Calculated properties

Q: What does r2SCAN+D3 give for half-Heusler LaPdBi?
A: The cell parameter a is 6.883 Å.
In the lab, it shows a = 6.82 Å.